Calculated properties

HgI (#139) by GW (G0W0@r²SCAN) => theoretical E_g 3.00 eV; vs experiment: band gap 2.37 eV (at 300 K, by optical absorption, on a single crystal)
SrSiV2O8 (#164) by HSE06 (remark: doubtful: the cell's symmetry or starting geometry may have kept it from a lower structure) => theoretical E_g^dir 4.489 eV
Ga2STe2 (Imm2), +1.5% biaxial strain in the (100) plane, other dimensions held by PBEsol (remark: doubtful) => electron band mass 0.30 m_0
Co2PtPd (#129) by PBEsol => density of states within about 0.2 eV of the Fermi energy 0.974 states/eV per atom, spin polarization P close to the Fermi level -60.88 %, highest spin magnetic moment among all atomic sites 1.915 μB, m_L (most magnetic element) 0.076 μB, shear modulus (VRH average) 112.3 GPa, modulus of elasticity (Hill average) 290.7 GPa
C5H9NO6S (#2), uniaxially strained by +3% along [001], zero transverse strain by HSE06+D3 => mean NN distance 1.135 angstrom, shortest center-to-vertex distance in the H coordination polyhedron 1.012 angstrom, maximum first-shell H–neighbour separation r_max 1.338 angstrom
Y2TaNbPb2 (P-4m2) by PBEsol (remark: without LO-TO splitting) => highest-frequency Γ mode without LO–TO splitting 196 cm^-1
RbKCu2C4 (#115), under 6 GPa pressure by rSCAN => theoretical E_g 1.12 eV
Zr6Ge2N (#162) by HISS => density of states within about 0.2 eV of the Fermi energy 0.537 states/eV per atom